Simulation summary

crystal  symmetry  system  method  remark  electron affinity [eV]  measured
ordered Sb$_{2}$Se$_{1.5}$Te$_{1.5}$  Cm  two-dimensional structure, 3-layer slab  PBE+D3(BJ)  doubtful  4.35  -
Al2AsP  P3m1  (11-20) surface, 11.9 Å film  DFT-PBEsol  -  3.98  -
ordered PbS$_{0.2}$Se$_{0.8}$(010) surface  Immm  film thickness 9.3 Å  DFT-PBE  -  3.70  -
CaZn$_{2}$As$_{2}$(10-11) surface  P-3m1  film thickness 6.4 Å  HSE06@PBE  -  3.54  -
B1 YN(110) surface  -  film thickness 6.9 Å  HSE06@PBE  -  1.64  -
ScN  -  (001) slab, t ≈ 14 Å, outermost Sc atoms replaced with In  WC  -  3.93  -
ordered In$_{0.5}$Ga$_{0.5}$S$_{0.5}$Se$_{0.5}$  R3m  two-dimensional structure, 2-layer slab  DFT (LDA)  doubtful  5.25  -
ordered SnSe$_{0.5}$Te$_{0.5}$(11-20) surface  R-3m  film thickness 4.3 Å  DFT (r2SCAN)  -  3.64  -
ordered AlTe$_{0.5}$Se$_{0.5}$  -  point defect As$_\text{Te}$ (site 3 of 3) in a sheet, 16.7% As-doped  DFT-PBE  -  5.09  -
InSe  R3m  two-dimensional structure, 1L  DFT (LDA)  -  4.72  InSe (layered, R3m): electron affinity = 4.45 eV (few layers)
ScAlN2  P4/mmm  (110) surface, 10.7 Å film  hybrid DFT (HSE06)  -  1.74  -
Sn$_{3}$S$_{2}$Se$_{4}$  Cm  two-dimensional structure, 1L  DFT (LDA)  doubtful  5.44  -
Si$_{3}$As$_{3}$N(0001) surface  P6$_{3}$/m  film thickness 3.8 Å  HSE06@PBE  -  3.34  -
Pb$_{2}$OFCl(110) surface  Cmme  film thickness 8.0 Å  DFT-PBEsol  -  3.08  -
ZnSnO$_{3}$(001) surface  C2/m  film thickness 18.0 Å  HSE06@PBE  -  6.28  -
Cu$_{2}$WS$_{4}$  P-42m  two-dimensional structure, 4-layer slab  PBE+D3(BJ)  -  4.28  -
In$_{3}$P$_{2}$As(11-20) surface  P3m1  film thickness 6.4 Å  r²SCAN+D3(BJ)  -  4.46  -
ordered Ga$_{0.5}$Al$_{0.5}$Sb(010) surface  Pmc2$_{1}$  film thickness 15.2 Å  PBE+D3(BJ)  -  3.79  -
ordered AlP$_{0.2}$As$_{0.6}$Sb$_{0.2}$(010) surface  Imm2  film thickness 8.2 Å  DFT (r2SCAN)  -  4.19  -
Li$_{2}$HfF$_{6}$(10-10) surface  P-31m  film thickness 17.2 Å  HSE06@PBE  -  0.86  -
BaS  -  (110) slab, t ≈ 11 Å, outermost Ba atoms replaced with Sr  HSE06@PBE  -  2.15  -
AsSbSTe2  R3m  sheet, 2 layers  PBE+D3(BJ)  doubtful  4.07  -
Nb$_{2}$S$_{5}$  Pmmn  two-dimensional structure, 2-layer slab  r²SCAN+D3(BJ)  -  5.88  -
GeSb$_{2}$SeTe$_{3}$  -  two-dimensional structure  DFT-PBEsol  doubtful  4.15  -
3R-MoS$_{2}$  R3m  two-dimensional structure, 3-layer slab  PBE+D2  doubtful  4.19  MoS2 (P63/mmc): electron affinity = 4 eV
orthorhombic MgSiN$_{2}$(010) surface  Pna2$_{1}$  film thickness 16.2 Å  DFT (r2SCAN)  -  2.07  -
BiSbSeTe$_{2}$  R3m  two-dimensional structure, 3-layer slab  RPBE+D3  doubtful  4.35  -
c-Na$_{3}$PS$_{4}$(001) surface  -  film thickness 10.4 Å  PBE+D3  -  3.37  -
Ag$_{4}$WO$_{4}$(110) surface  I4/mmm  film thickness 9.9 Å  revTPSS  -  3.69  -
ordered Hg$_{0.5}$Zn$_{0.5}$Se(11-20) surface  P3m1  film thickness 8.3 Å  RPBE  -  4.19  -
Tl$_{2}$O  R-3m  two-dimensional structure, 2-layer slab  hybrid DFT (HSE06)  -  3.82  -
Al$_{2}$CO(11-20) surface  P-6m2  film thickness 5.2 Å  HSE06@PBE  -  2.77  -